Simulation summary

Au2ZrAl in Pmmn, (100) surface by r2SCAN -> surface energy 1.37 J/m2
Fe5Al4Si in P4/mmm by revTPSS -> volume 11.2 Å³/atom
tetragonal dichromium boride (103) in I4/mcm, No. 140, non-spin-polarized by r2SCAN -> work function 4.52 eV; vs expt.: Cr2B (phase not stated): work function = 2.58 eV (298 K)
Ag3SbS4 in I-42m by r2SCAN -> net magnetic moment 0.00 μB/atom
monoclinic silver zinc gallium sulfide AgZnGaS3 in Cm, No. 8 by AFQMC on cohesion (against r2SCAN) -> correction by AFQMC to the cohesive energy 0.07 eV per atom
orthorhombic Mn6Co5Ga intermetallic in Pmmm, No. 47 by r2SCAN -> formation energy -0.18 eV/atom
orthorhombic Ba4InSbO8 (010) in Cmmm, No. 65 by r2SCAN -> surface energy 0.57 J/m2
hexagonal tungsten manganese silicide W2Mn3Si (10-13) in P6_3/mmc, No. 194 by r2SCAN -> surface energy 2.92 J/m2
tetragonal copper titanium sulfide Cu4TiS4 in I-42m, No. 121 by the RPA on formation and cohesion (on r2SCAN's orbitals) -> cohesive energy by the RPA 3.88 eV per atom
rhombohedral In2TeS2 in R3m, No. 160 by r2SCAN+rVV10 -> bulk modulus 35 GPa
zinc-blende boron phosphide in F-43m, No. 216 by r2SCAN+rVV10 -> volume 11.6 Å³/atom; vs expt.: volume = 11.68 Å³/atom (diffraction)
orthorhombic germanium selenide in Cmcm, No. 63 by HSE06 -> calculated band gap 0.79 eV; vs expt.: GeSe (Pnma): band gap = 1.0 eV (single crystal, optical absorption)
orthorhombic phosphoryl dibromide fluoride (111) in Pnma, No. 62 by r2SCAN+rVV10 -> surface energy 0.10 J/m2
orthorhombic dysprosium iron silicide Dy3Fe2Si3 in Cmcm, No. 63 by r2SCAN (remark: 4f moments left out) -> net magnetic moment 0.00 μB/atom
tetragonal Th2SbN2 in I4/mmm, No. 139 by r2SCAN -> bulk modulus 77 GPa
half-Heusler ZrCoSb in F-43m, No. 216 by the relaxation of a second structure type (r2SCAN) -> calculated change of the functional's gap to the PbFCl-type form -1.22 eV, change of volume to the PbFCl-type form -1.5 %
rock-salt scandium monosulfide in Fm-3m, No. 225 by r2SCAN+rVV10 -> calculated band gap 0.00 eV; vs expt.: band gap = 0 eV (a metal, no gap)
Ca3PCl3 in Pm-3m by diffusion Monte Carlo on cohesion (with LDA's fixed nodes, against r2SCAN) -> correction by diffusion Monte Carlo to the cohesive energy -0.15 eV per atom
gamma-magnesium orthosilicate by r2SCAN -> formation energy -3.02 eV/atom; vs expt.: formation enthalpy = -512 kcal/mol (spinel, 298 K)
cubic potassium strontium bromide K6SrBr8 in Fm-3m, No. 225 by diffusion Monte Carlo on cohesion (with LDA's fixed nodes) -> cohesive energy by diffusion Monte Carlo 3.343 eV per atom
tetragonal titanium oxyfluoride in P4/mmm, No. 123 by r2SCAN -> net magnetic moment 0.00 μB/atom
triclinic NaSrP3O9 in P-1, No. 2 by HSE06 -> calculated least direct gap 7.60 eV
orthorhombic manganese cobalt copper germanide MnCoCuGe2 (013) in Pmma, No. 51 by PBEsol -> work function 4.75 eV
monoclinic strontium rhodium antimonide SrRhSb in P2_1/c, No. 14 by r2SCAN+rVV10 -> density 6.73 g/cm³, energy above competing phases 2 meV/atom, cohesive energy 4.36 eV/atom, states at Fermi level 0.26 per eV per atom